Calculated properties

formula & space group & case & functional & remark & result & expt. \\
\hline
orthorhombic TiCo$_6$Al$_5$ & Cmmm & - & EAM (force field) & - & atomic volume 13.3 A^3/atom & - \\
orthorhombic C$_4$H$_{10}$N$_2$O$_4$ & Pccn & +1% equibiaxial strain in (010) & rVV10 & - & theoretical minimum vertical band gap 4.927 eV & - \\
monoclinic CsAlSe$_2$ & C2/c & - & PBEsol & without LO-TO splitting & ω$_{max}$(Γ) 434 1/cm & - \\
monoclinic As$_2$S$_3$ (diarsenic trisulfide) & P2$_1$/m & - & r²SCAN+D3(BJ) & - & atomic volume 22.0 A^3/atom & As2S3 (P21/c): volume 23.38 Å³/atom (diffraction) \\
orthorhombic CsCoS$_2$ & Immm & -0.75% equibiaxial strain in (100) & r²SCAN & - & atomic volume 28.9 A^3/atom & - \\
PrAg2In & Fm-3m & - & SevenNet-l3i5 (machine-learned potential) & not the ground state & formation energy from the elements -0.37 eV/atom & - \\
V4Mo3 & I4/mmm & - & r²SCAN & - & density of states within about 0.2 eV of the Fermi energy 0.985 states/eV per atom & - \\
rhombohedral TiNb$_2$CrN$_4$ & R3m & - & PBEsol & - & magnetization M 0.24 Bohr magnetons per atom & - \\
rhombohedral Cd$_3$S$_2$Se & R3m & - & MACE-MPA-0 (machine-learned potential) & - & formation energy from the elements -0.64 eV/atom & - \\
hexagonal HfSiC$_2$ & P6$_3$mc & - & WC & - & electron effective mass 0.48 m_e & - \\
rhombohedral Na$_2$PdBr$_6$ & R-3 & - & PET-MAD-S 1.6+D3(BJ) (machine-learned potential) & - & formation energy from the elements -1.17 eV/atom & - \\
ZrSPo & Pnma & +1% uniaxial strain along [100] & HSEsol & - & theoretical band gap 0.00 eV & - \\